Calculated properties

At the PBEsol level, Sr2CaTi3O9 (space group P4/mmm) shows a volume of 11.6 Å³/atom.
At the MACE-MPA-0 (machine-learned potential) level, Sr2GaMnO5F (space group Pmmm) (remark: not the ground state) shows a volume of 12.0 Å³/atom.
According to r2SCAN, ordered Ta0.5Nb0.5C (space group Fd-3m) has a volume of 11.2 Å³/atom.
At the SevenNet-l3i5 (machine-learned potential) level, beta-Mg3As2 (space group P-3m1) shows a volume of 21.6 Å³/atom. In experiments on Mg3As2 (Pn-3m), the volume is 22.70 Å³/atom (diffraction).
At the rev-vdW-DF2 level, In2Al4N5Sb (space group P3m1) (+1% biaxial strain in the (0001) plane) shows a volume of 14.8 Å³/atom.
At the PBE level, L1₀-ordered AuAg ((100) plane strained biaxially by +1%) shows a volume of 18.0 Å³/atom.
According to LDA, RbO (space group P-62m) has a volume of 19.1 Å³/atom.
According to CHGNet 0.3.0 (machine-learned potential), BAl3Sb4 (space group Pmm2) has a volume of 25.9 Å³/atom.
According to PET-OMat-S (machine-learned potential), HfNbC2 (space group P4/mmm) ((001) plane strained biaxially by +1.5%) has a volume of 12.2 Å³/atom.
According to r2SCAN, zinc orthosilicate (Zn2SiO4) (space group Pbam) has a volume of 9.1 Å³/atom. Experiment gives Zn2SiO4 (R-3) a volume of 12.52 Å³/atom (diffraction).
At the PBEsol level, HfZr2CN2 (space group P3m1) shows a volume of 12.0 Å³/atom.
According to PBEsol, VOSe (space group Cmmm) (-1.2% uniaxial deformation along [100]) has a volume of 13.8 Å³/atom.
At the PBE level, Mg5ZnO6 (space group C2/m) ((001) plane strained biaxially by -1%) shows a volume of 9.5 Å³/atom.
At the PBE level, HgSbSe2 (space group R-3m) shows a volume of 26.5 Å³/atom.
At the MACE-MPA-0 (machine-learned potential) level, tungsten mononitride (WN) (space group P6_3mc) ((0001) plane strained biaxially by +3%) shows a volume of 12.1 Å³/atom. Experimentally, unstrained WN (P-6m2) has a volume of 10.23 Å³/atom (diffraction).
At the BLYP level, ordered In0.25Al0.75P0.5As0.5 (space group Pmm2) (under 1 GPa pressure) shows a volume of 24.5 Å³/atom.